{"formula": "Mg₇P₃", "sg": "P6₃mc", "xc": "PET-OMat-S (machine-learned potential)", "remark": "without LO-TO splitting", "maximum zone-center phonon frequency (no LO-TO splitting) [cm⁻¹]": 326}
{"formula": "MgCuGaTe3", "sg": "Cm", "xc": "PET-OMat-S+D3(BJ) (machine-learned potential)", "remark": "without LO-TO splitting", "maximum zone-center phonon frequency (no LO-TO splitting) [cm⁻¹]": 273}
{"formula": "CuZrPO₅", "sg": "C2/c", "xc": "MACE-MPA-0 (machine-learned potential)", "remark": "without LO-TO splitting", "maximum zone-center phonon frequency (no LO-TO splitting) [cm⁻¹]": 1031}
{"formula": "Ti₅W₄", "sg": "I4/mmm", "xc": "PET-OMAD-S (machine-learned potential)", "remark": "without LO-TO splitting", "maximum zone-center phonon frequency (no LO-TO splitting) [cm⁻¹]": 258}
{"formula": "AgGaSTe", "sg": "R3m", "xc": "rev-vdW-DF2", "remark": "without LO-TO splitting", "maximum zone-center phonon frequency (no LO-TO splitting) [cm⁻¹]": 214}
{"formula": "carbon dioxide", "sg": "P4₂/mnm", "case": "P = 6 GPa", "xc": "SevenNet-0+D3(BJ) (machine-learned potential)", "remark": "without LO-TO splitting", "maximum zone-center phonon frequency (no LO-TO splitting) [cm⁻¹]": 2350, "experimental value": "CO2 (alpha-CO2 (cubic), Pa-3): highest zone-centre phonon = 2344 cm⁻¹ (film, 65 K, infrared transmission spectroscopy)"}
{"formula": "Sc6ZrTi", "sg": "Pmm2", "xc": "MACE-MPA-0 (machine-learned potential)", "remark": "without LO-TO splitting", "maximum zone-center phonon frequency (no LO-TO splitting) [cm⁻¹]": 205}
{"formula": "Ta5Mo", "sg": "Cmmm", "xc": "MACE-MPA-0 (machine-learned potential)", "remark": "without LO-TO splitting", "maximum zone-center phonon frequency (no LO-TO splitting) [cm⁻¹]": 184}
{"formula": "MnFe₃PdPt₅", "sg": "Pmm2", "xc": "MACE-MPA-0 (machine-learned potential)", "remark": "not the ground state; without LO-TO splitting", "maximum zone-center phonon frequency (no LO-TO splitting) [cm⁻¹]": 207}
{"formula": "CS2", "sg": "Cmce", "case": "at 4 GPa", "xc": "rVV10", "remark": "without LO-TO splitting", "maximum zone-center phonon frequency (no LO-TO splitting) [cm⁻¹]": 1516, "experimental value": "CS2 (Cmce) at ambient pressure: highest zone-centre phonon = 1530 cm⁻¹ (ATR infrared)"}
{"formula": "Ge₂Sn₉C₅", "sg": "R3m", "xc": "PET-OMAD-S (machine-learned potential)", "remark": "without LO-TO splitting", "maximum zone-center phonon frequency (no LO-TO splitting) [cm⁻¹]": 705}
{"formula": "delafossite silver indium oxide", "xc": "DFT (PBEsol)", "remark": "without LO-TO splitting", "maximum zone-center phonon frequency (no LO-TO splitting) [cm⁻¹]": 600, "experimental value": "highest zone-centre phonon = 614 cm⁻¹ (3-layer polytype, powder, Raman)"}
{"formula": "LuBiO₄", "sg": "I4₁/amd", "xc": "PET-MAD-S 1.6+D3(BJ) (machine-learned potential)", "remark": "without LO-TO splitting", "maximum zone-center phonon frequency (no LO-TO splitting) [cm⁻¹]": 743}
{"formula": "C8H7BrSe2", "sg": "P-1", "xc": "rVV10", "remark": "without LO-TO splitting", "maximum zone-center phonon frequency (no LO-TO splitting) [cm⁻¹]": 3146}
{"formula": "Pd₃CoPtNi₇", "sg": "Pmm2", "xc": "PET-OMat-S (machine-learned potential)", "remark": "without LO-TO splitting", "maximum zone-center phonon frequency (no LO-TO splitting) [cm⁻¹]": 252}
{"formula": "W₃TiC₂Ge₂", "sg": "P3m1", "xc": "PET-MAD-S 1.6 (machine-learned potential)", "remark": "without LO-TO splitting", "maximum zone-center phonon frequency (no LO-TO splitting) [cm⁻¹]": 624}